Calculated properties

B2 RhAl (Pm-3m)
functional: SevenNet-l3i5 (machine-learned potential)
mean atomic volume: 13.6 Å³ per atom

wurtzite InP (P63mc), +2% uniaxial strain along [0001], other dimensions held
functional: GW (G0W0@PBE)
computed bandgap: 0.92 eV
measured: InP (P63mc): band gap = 1.42 eV (nanostructure, 300 K, photoluminescence)

Pd₂FeNiO₄ (C2/m, monoclinic)
functional: HSE06
computed bandgap: 0.00 eV

WS₂ (P6₃/mmc, hexagonal), in the WSe₂ lattice
functional: optB88-vdW
computed bandgap: 0.49 eV
measured: unstrained WS2 (P63/mmc): band gap = 1.4 eV (bulk, indirect)

A-type Sc₂O₃, uniaxial [11-20] strain of +1.2%
functional: PBEsol
strain energy E_s: 0.068 meV per atom
uniaxial tensile stress (negative in compression): 0.302 GPa

cubic Rb₃Bi
functional: SevenNet-l3i5 (machine-learned potential)
bulk modulus B: 10 GPa

monoclinic HfO2 (P21/c), -1.5% biaxial strain in the (001) plane
functional: PBEsol
maximum first-shell Hf–neighbour separation r_max: 2.245 angstrom
out-of-plane strain normal to (001): 1.488 %

Ga₂Al₃P₃As₂ (Cm, monoclinic), -1.5% (100) biaxial strain
functional: PBE0@PBE
computed smallest valence-to-conduction band gap at the same k-point: 3.084 eV

Be₃MnAu₃Hg (R3, rhombohedral)
functional: PET-OMat-S (machine-learned potential)
mean atomic volume: 14.6 Å³ per atom

Ti2CSi (R-3m), +1.6% biaxial strain in the (0001) plane
functional: PBEsol
mean atomic volume: 13.0 Å³ per atom

Sn4C3Ge (P3m1)
functional: rev-vdW-DF2
near-Fermi-level density of states (DOS, window half-width ≈ 0.2 eV): 0.239 states/eV per atom

CaMgH₄ (P2₁/m, monoclinic), -2.25% (010) biaxial strain, out-of-plane dimension fixed
functional: PET-OMat-S (machine-learned potential)
remark: without LO-TO splitting
maximum zone-center phonon frequency (no LO-TO splitting): 1408 cm⁻¹

ordered Mg₀.₇₅Cd₀.₂₅F₂ (Cmmm, orthorhombic), uniaxial [100] strain of +1.5%
functional: vdW-DF
CBM effective mass: 0.58 m0

Ag₂Cu₂TeO₆ (C2/m, monoclinic), in the Na₂Cu₂TeO₆ lattice
functional: PBEsol
highest spin moment of any atom: 0.509 Bohr magnetons

BaCaTi₂O₆ (P4/mmm, tetragonal), +4.5% shear deformation between [110] and [001]
functional: rev-vdW-DF2
directional harmonic mean hole mass ⟨1/m_h*⟩⁻¹: 1.149 m0

MoSe₂, nanosheet, +1% uniaxial strain along the shortest lattice vector, other dimensions fixed
functional: PBEsol
electron affinity χ: 3.85 eV

AgNiSeTe (R3m, rhombohedral), at 12 GPa
functional: AM05
Fermi velocity averaged over the Fermi surface: 6.067 10⁵ m/s

cubic ZrOS
functional: HSE06@PBE
computed bandgap: 3.78 eV

Ga₅AlP₆ (Pm, monoclinic)
functional: PBE
E_form: -0.46 eV per atom

Ta₂O₅ (Pmm2, orthorhombic)
functional: vdW-DF-C09
computed bandgap: 1.85 eV
measured: Ta2O5 (Amm2): band gap = 4.0 eV (powder, diffuse reflectance)

SrTiO2Se (Pmm2)
functional: PBE
E_form: -2.38 eV per atom

Fe4Pt (I4/mmm)
functional: revPBE
magnetic moment per atom: 2.28 μB/atom

4H-ZnS
functional: PBE
remark: without LO-TO splitting
maximum zone-center phonon frequency (no LO-TO splitting): 327 cm⁻¹
measured: ZnS (F-43m): highest zone-centre phonon = 277 cm⁻¹ (Raman scattering at room temperature)

zinc-blende AlN, +2% (111) biaxial strain, out-of-plane dimension fixed
functional: PW91
CBM effective mass: 0.38 m0

Ca₂SnSb (Amm2, orthorhombic)
functional: LDA
mean atomic volume: 27.9 Å³ per atom

cubic GaAs
functional: revPBE
remark: doubtful: the gap is so narrow that the bands may be crossed or inverted
computed bandgap: 0.07 eV
measured: band gap = 1.42 eV (sphalerite, 298 K)

IrCu (P-6m2)
functional: PBE
mean atomic volume: 13.5 Å³ per atom

Mg₂ZrSiO₆ (R3, rhombohedral)
functional: PBEsol+U
CBM effective mass: 0.88 m0

rutile (TiO₂), +1.8% shear deformation between [110] and [001]
functional: GFN1-xTB (tight binding)
CBM effective mass: 1.16 m0
measured: unstrained TiO2 (anatase, I41/amd): electron mass = 1 m_e (smallest effective mass, slightly oxygen-deficient)

BaPtSb (P-6m2, hexagonal)
functional: PBE
mean atomic volume: 30.3 Å³ per atom

β-Ge3N4 (P63/m), started as P63/m
functional: revTPSS
mean atomic volume: 12.8 Å³ per atom

Sc₂In₂AlGaN₆ (Pm, monoclinic), -0.5% (010) biaxial strain
functional: PET-MAD-S 1.6 (machine-learned potential)
strain energy E_s: 0.737 meV per atom
mean in-plane stress σ_∥ (positive = tensile): -2.270 GPa